Simulation summary

Formula	Symmetry	Case	experiment	Functional	Remark	Result
Zr2Zn2Sn	#65	-	-	HSE03	-	lowest zone-center optical phonon frequency (negative if imaginary) 89.55 cm-1
YInGa	#156	using the LaInGa cell parameters	-	BEEF-vdW	-	calculated energy gap 0.00 eV
NaBeSb	#129	-	-	HSE	-	effective mass of electrons 0.32 m₀
SrSnF6	#225	-	-	HSE	-	cell volume per atom 21.1 Å³/atom
Hf2RuRh	#225	-	-	LDA (VWN)	-	near-Fermi-level density of states (DOS, window half-width ≈ 0.2 eV) 0.757 states/eV per atom
Sc3InS6	#146	-	-	DFT-LDA	-	effective mass of electrons 0.68 m₀
CsRbSeF6	#156	-	-	DD-RSH-CAM	-	calculated energy gap 8.30 eV
wurtzite CdS	P63mc	-1% uniaxial strain along [0001]	unstrained CdS (P63mc): volume = 25.12 Å³/atom (diffraction)	Stillinger-Weber (force field)	-	cell volume per atom 24.7 Å³/atom
La6As2SbP3	#12	-	-	HSE	-	formation energy from the elements -1.74 eV atom⁻¹
aluminum vanadate (AlVO4)	#12	-	-	r²SCAN	-	cell volume per atom 11.0 Å³/atom
CaBi2HfO6	#146	-	-	WC	-	cell volume per atom 14.7 Å³/atom
RhPd5	P4/mmm	-	-	rev-vdW-DF2	-	near-Fermi-level density of states (DOS, window half-width ≈ 0.2 eV) 2.083 states/eV per atom
ScMnNiPt	#216	using the ScMnRhPt cell parameters	-	r²SCAN	without LO-TO splitting	highest phonon wavenumber at q = 0 (without LO–TO splitting) 244 cm-1
Sr3Mg2CoO6	#5	-	-	HSE	-	cell volume per atom 15.3 Å³/atom
V3PdCu	#107	-	-	DFT-LDA	-	near-Fermi-level density of states (DOS, window half-width ≈ 0.2 eV) 0.888 states/eV per atom
MgAg2SiS4	#121	-	-	RS-DDH+SOC	-	calculated lowest direct bandgap 2.981 eV
ordered Cd0.4Zn0.6S0.2Se0.8	#160	(11-20) biaxial strain, ε∥ = -4.5%, ε⊥ = 0	-	HSE	-	calculated energy gap 2.03 eV
VMoP2	#25	superlattice period 3 + 3	-	r²SCAN	-	cell volume per atom 13.8 Å³/atom
ZrAuAg2	I4/mmm	-	-	PET-OMat-S (machine-learned potential)	-	cell volume per atom 18.6 Å³/atom
HgB2C8P8	#164	-	-	HSE06+D3(BJ)	-	lowest zone-center optical phonon frequency (negative if imaginary) -55.95 cm-1
Ta2ZrTiSi2	C2/m	-	-	GGA-PBEsol	-	cell volume per atom 16.2 Å³/atom
HfNb3C4	#221	-	-	PET-OMat-S (machine-learned potential)	-	lowest zone-center optical phonon frequency (negative if imaginary) 172.4 cm-1
Cs2GaScO4	#10	-	-	r²SCAN	-	cell volume per atom 15.4 Å³/atom
β-beryllium oxide	-	-	BeO (wurtzite, P63mc): band gap = 10.6 eV	r2SCAN0	-	calculated energy gap 10.41 eV